First-principles data

Task: estimate the r2SCAN result for Al₈ScY₃ in P3m1 (remark: metallic, and in good metals electrons carry most of the heat).
Answer: bulk over shear modulus 1.28, longitudinal sound speed 6.90 km/s, transverse sound speed 4.26 km/s, mean sound speed 4.70 km/s, Debye temperature 519 K and minimum lattice thermal conductivity 1.2 W/(m K)

Task: estimate the r2SCAN result for AuS₂ScSeSn in Cmcm.
Answer: bulk over shear modulus 2.16, longitudinal sound speed 3.71 km/s, transverse sound speed 1.99 km/s, mean sound speed 2.22 km/s, Debye temperature 231 K and minimum lattice thermal conductivity 0.52 W/(m K)

Task: estimate the r2SCAN result for half-Heusler AuGdPb (remark: metallic, and in good metals electrons carry most of the heat).
Answer: bulk over shear modulus 2.13, longitudinal sound speed 3.29 km/s, transverse sound speed 1.77 km/s, mean sound speed 1.97 km/s, Debye temperature 197 K and minimum lattice thermal conductivity 0.43 W/(m K)

Task: estimate the r2SCAN result for AuBaCaSi₃ in Fmmm (remark: metallic, and in good metals electrons carry most of the heat).
Answer: bulk over shear modulus 1.56, longitudinal sound speed 4.91 km/s, transverse sound speed 2.89 km/s, mean sound speed 3.20 km/s, Debye temperature 330 K and minimum lattice thermal conductivity 0.71 W/(m K)

Task: estimate the r2SCAN+U result for ZnV4(PO4)6 in P-1.
Answer: bulk over shear modulus 1.70, longitudinal sound speed 7.39 km/s, transverse sound speed 4.24 km/s, mean sound speed 4.71 km/s, Debye temperature 622 K and minimum lattice thermal conductivity 1.7 W/(m K)

Task: estimate the r2SCAN result for Co₃SiTa₂ in P6₃/mmc (remark: metallic, and in good metals electrons carry most of the heat).
Answer: bulk over shear modulus 1.97, longitudinal sound speed 5.96 km/s, transverse sound speed 3.28 km/s, mean sound speed 3.65 km/s, Debye temperature 469 K and minimum lattice thermal conductivity 1.3 W/(m K)

Q: What does r2SCAN+U give for Ca₃Mn₄O₁₂Y in Pm (remark: metallic, and in good metals electrons carry most of the heat)?
A: The bulk over shear modulus is 2.01, the longitudinal sound speed is 7.98 km/s, the transverse sound speed is 4.37 km/s, the mean sound speed is 4.87 km/s, the Debye temperature is 660 K and the minimum lattice thermal conductivity is 1.9 W/(m K).

Q: What does r2SCAN give for Co2Te3 in R-3c (remark: metallic, and in good metals electrons carry most of the heat)?
A: The bulk over shear modulus is 1.58, the longitudinal sound speed is 4.16 km/s, the transverse sound speed is 2.44 km/s, the mean sound speed is 2.70 km/s, the Debye temperature is 292 K and the minimum lattice thermal conductivity is 0.66 W/(m K).

Q: What does r2SCAN give for Ba2SrY2Cu2PtO10 in C2/m?
A: The bulk over shear modulus is 2.16, the longitudinal sound speed is 5.26 km/s, the transverse sound speed is 2.82 km/s, the mean sound speed is 3.14 km/s, the Debye temperature is 388 K and the minimum lattice thermal conductivity is 1.0 W/(m K).

Q: What does r2SCAN give for GaSc₂ in P6₃/mmc (remark: metallic, and in good metals electrons carry most of the heat)?
A: The bulk over shear modulus is 1.68, the longitudinal sound speed is 5.65 km/s, the transverse sound speed is 3.25 km/s, the mean sound speed is 3.61 km/s, the Debye temperature is 394 K and the minimum lattice thermal conductivity is 0.91 W/(m K).

Task: estimate the r2SCAN result for Cu₂S₂SiTe₂Zn in C2.
Answer: bulk over shear modulus 2.16, longitudinal sound speed 4.68 km/s, transverse sound speed 2.50 km/s, mean sound speed 2.79 km/s, Debye temperature 298 K and minimum lattice thermal conductivity 0.69 W/(m K)

Q: What does r2SCAN give for Al₂Ge₂Y₃ in Immm?
A: The bulk over shear modulus is 1.36, the longitudinal sound speed is 5.69 km/s, the transverse sound speed is 3.47 km/s, the mean sound speed is 3.83 km/s, the Debye temperature is 404 K and the minimum lattice thermal conductivity is 0.88 W/(m K).

Q: What does r2SCAN give for HfIn₉La₂ in P4/mmm (remark: metallic, and in good metals electrons carry most of the heat)?
A: The bulk over shear modulus is 2.10, the longitudinal sound speed is 3.52 km/s, the transverse sound speed is 1.90 km/s, the mean sound speed is 2.12 km/s, the Debye temperature is 215 K and the minimum lattice thermal conductivity is 0.47 W/(m K).

Task: estimate the r2SCAN result for AgIn₄Mg₅ in P4/mmm (remark: metallic, and in good metals electrons carry most of the heat).
Answer: bulk over shear modulus 4.53, longitudinal sound speed 3.49 km/s, transverse sound speed 1.44 km/s, mean sound speed 1.63 km/s, Debye temperature 174 K and minimum lattice thermal conductivity 0.45 W/(m K)

Task: estimate the r2SCAN result for BaInMg₂Sn in P4/nmm (remark: metallic, and in good metals electrons carry most of the heat).
Answer: bulk over shear modulus 1.55, longitudinal sound speed 3.89 km/s, transverse sound speed 2.29 km/s, mean sound speed 2.54 km/s, Debye temperature 245 K and minimum lattice thermal conductivity 0.50 W/(m K)

Task: estimate the r2SCAN+rVV10 result for TeF4 in P212121.
Answer: bulk over shear modulus 1.58, longitudinal sound speed 2.80 km/s, transverse sound speed 1.64 km/s, mean sound speed 1.81 km/s, Debye temperature 223 K and minimum lattice thermal conductivity 0.58 W/(m K)

Q: What does r2SCAN give for PdSi₆₄ in P4̄3m?
A: The bulk over shear modulus is 1.53, the longitudinal sound speed is 8.64 km/s, the transverse sound speed is 5.11 km/s, the mean sound speed is 5.66 km/s, the Debye temperature is 621 K and the minimum lattice thermal conductivity is 1.4 W/(m K).

Q: What does r2SCAN give for LiH₂C₅O₄ in P1̄?
A: The bulk over shear modulus is 1.63, the longitudinal sound speed is 4.39 km/s, the transverse sound speed is 2.55 km/s, the mean sound speed is 2.83 km/s, the Debye temperature is 385 K and the minimum lattice thermal conductivity is 1.1 W/(m K).

Q: What does r2SCAN give for G-phase Mg₆Ni₁₆Si₇ (remark: metallic, and in good metals electrons carry most of the heat)?
A: The bulk over shear modulus is 1.95, the longitudinal sound speed is 6.79 km/s, the transverse sound speed is 3.75 km/s, the mean sound speed is 4.18 km/s, the Debye temperature is 541 K and the minimum lattice thermal conductivity is 1.5 W/(m K).

Task: estimate the r2SCAN result for CaCuO₇P₂ in P1̄.
Answer: bulk over shear modulus 2.03, longitudinal sound speed 6.31 km/s, transverse sound speed 3.44 km/s, mean sound speed 3.84 km/s, Debye temperature 504 K and minimum lattice thermal conductivity 1.4 W/(m K)

Task: estimate the r2SCAN result for CuSbV in P4/nmm (remark: metallic, and in good metals electrons carry most of the heat).
Answer: bulk over shear modulus 1.90, longitudinal sound speed 4.48 km/s, transverse sound speed 2.49 km/s, mean sound speed 2.78 km/s, Debye temperature 324 K and minimum lattice thermal conductivity 0.81 W/(m K)

Q: What does r2SCAN give for Sr2Cu2AsP in P-6m2?
A: The bulk over shear modulus is 1.41, the longitudinal sound speed is 5.02 km/s, the transverse sound speed is 3.03 km/s, the mean sound speed is 3.35 km/s, the Debye temperature is 359 K and the minimum lattice thermal conductivity is 0.80 W/(m K).

Q: What does r2SCAN give for Au₃Ga₄La₂Rh in P4̄m2 (remark: metallic, and in good metals electrons carry most of the heat)?
A: The bulk over shear modulus is 3.69, the longitudinal sound speed is 3.75 km/s, the transverse sound speed is 1.68 km/s, the mean sound speed is 1.89 km/s, the Debye temperature is 206 K and the minimum lattice thermal conductivity is 0.53 W/(m K).

Task: estimate the r2SCAN result for Au₃IrMg₄ in P4/mmm (remark: metallic, and in good metals electrons carry most of the heat).
Answer: bulk over shear modulus 2.26, longitudinal sound speed 3.91 km/s, transverse sound speed 2.06 km/s, mean sound speed 2.31 km/s, Debye temperature 269 K and minimum lattice thermal conductivity 0.68 W/(m K)

Task: estimate the r2SCAN result for As₂Cu₄Eu in R3̄m (remark: metallic, and in good metals electrons carry most of the heat).
Answer: bulk over shear modulus 3.91, longitudinal sound speed 3.87 km/s, transverse sound speed 1.69 km/s, mean sound speed 1.91 km/s, Debye temperature 224 K and minimum lattice thermal conductivity 0.63 W/(m K)

Task: estimate the r2SCAN result for YScRuSi2 in I-4m2 (remark: metallic, and in good metals electrons carry most of the heat).
Answer: bulk over shear modulus 2.30, longitudinal sound speed 6.11 km/s, transverse sound speed 3.20 km/s, mean sound speed 3.58 km/s, Debye temperature 406 K and minimum lattice thermal conductivity 1.0 W/(m K)

Q: What does r2SCAN give for orthorhombic iron disilicide?
A: The bulk over shear modulus is 1.34, the longitudinal sound speed is 8.81 km/s, the transverse sound speed is 5.39 km/s, the mean sound speed is 5.95 km/s, the Debye temperature is 769 K and the minimum lattice thermal conductivity is 2.1 W/(m K).
Experiment gives it a mean speed of sound of 5.663 km/s (average sound velocity) and a Debye temperature of 618 K (beta, from Mössbauer f-factor, 300-850 K, Mössbauer spectroscopy).

Task: estimate the r2SCAN+rVV10 result for GeSe₃Ti in Pnma.
Answer: bulk over shear modulus 1.64, longitudinal sound speed 3.15 km/s, transverse sound speed 1.83 km/s, mean sound speed 2.03 km/s, Debye temperature 210 K and minimum lattice thermal conductivity 0.46 W/(m K)

Task: estimate the r2SCAN result for Ge₄La₂Pd₃Ru in P4̄m2 (remark: metallic, and in good metals electrons carry most of the heat).
Answer: bulk over shear modulus 2.43, longitudinal sound speed 4.76 km/s, transverse sound speed 2.45 km/s, mean sound speed 2.75 km/s, Debye temperature 306 K and minimum lattice thermal conductivity 0.75 W/(m K)

Task: estimate the r2SCAN result for Co₄Hf₄Si₇ in I4/mmm (remark: metallic, and in good metals electrons carry most of the heat).
Answer: bulk over shear modulus 1.49, longitudinal sound speed 6.34 km/s, transverse sound speed 3.77 km/s, mean sound speed 4.17 km/s, Debye temperature 520 K and minimum lattice thermal conductivity 1.4 W/(m K)

Q: What does r2SCAN give for Ca₄NZn₂ in I4₁/amd (remark: metallic, and in good metals electrons carry most of the heat)?
A: The bulk over shear modulus is 1.62, the longitudinal sound speed is 5.04 km/s, the transverse sound speed is 2.93 km/s, the mean sound speed is 3.25 km/s, the Debye temperature is 337 K and the minimum lattice thermal conductivity is 0.74 W/(m K).

Q: What does r2SCAN give for F₂In₂O₅Sr₃ in I4/mmm?
A: The bulk over shear modulus is 3.11, the longitudinal sound speed is 5.37 km/s, the transverse sound speed is 2.55 km/s, the mean sound speed is 2.87 km/s, the Debye temperature is 343 K and the minimum lattice thermal conductivity is 0.94 W/(m K).